Q: What does LDA give for RuCo2Si6 in Immm, orthorhombic (P = 10 GPa)?
A: The density of states within about 0.2 eV of the Fermi energy is 0.420 states/eV per atom.

Task: estimate the PBEsol result for TaTiWMo in Pmmn, orthorhombic (uniaxial strain ε = -3% along [100]).
Answer: volume per atom 16 Å³/atom

Task: estimate the PBE result for PtHg3Se3Te in P4/mmm, tetragonal (remark: doubtful).
Answer: density of states within about 0.2 eV of the Fermi energy 0.457 states/eV per atom

Task: estimate the PET-MAD-S 1.6 (machine-learned potential) result for Al3B5P8 in Pmm2, orthorhombic (remark: doubtful: it includes the strain energy of another functional's geometry).
Answer: formation energy from the elements 0.1 eV atom⁻¹

Task: estimate the PBE result for hafnium oxide (HfO2) in P42/nmc, tetragonal (+3% biaxial strain parallel to (110)) (remark: without LO-TO splitting).
Answer: top zone-centre optical mode 637 cm-1
When unstrained HfO2 (P21/c) is measured, the highest zone-centre phonon is 773 cm⁻¹ (Raman scattering).

Task: estimate the CHGNet 0.3.0 (machine-learned potential) result for layered perovskite distrontium ruthenate in I4/mmm, tetragonal.
Answer: volume per atom 14 Å³/atom
In the lab, Sr2RuO4 (I4/mmm) shows a volume of 13.60 Å³/atom (diffraction).

Q: What does HSE06@PBE give for ZnPb3O4 in I4mm?
A: The calculated smallest direct gap is 3.164 eV.

Q: What does PBEsol give for RuAl2 in I4/mmm (at 5 GPa)?
A: The lowest optical phonon frequency at Γ (imaginary shown as negative) is 267.9 cm-1.

Q: What does LDA give for ordered AlSe0.75S0.25 in P3m1, trigonal (-1% biaxial strain parallel to (0001))?
A: The E_strained − E_unstrained is 1.870 meV atom⁻¹ and the mean in-plane normal stress in the tension-positive convention is -1.270 GPa.

Q: What does r2SCAN give for ordered Mg0.25Hg0.25Zn0.5S in P3m1, trigonal (ordered P3m1 structure with 30% unlike-atom pairs)?
A: The energy relative to the P3m1 ordering with 20% unlike pairs is 1.224 meV atom⁻¹.

Q: What does PBEsol give for NaCu3O2 in R-3m, rhombohedral (remark: doubtful)?
A: The ε(0) is 9.

Task: estimate the PBEsol result for KLaZr2O6 in I-42m (-3.6% biaxial strain in the (001) plane).
Answer: CBM effective mass 1.03 m_e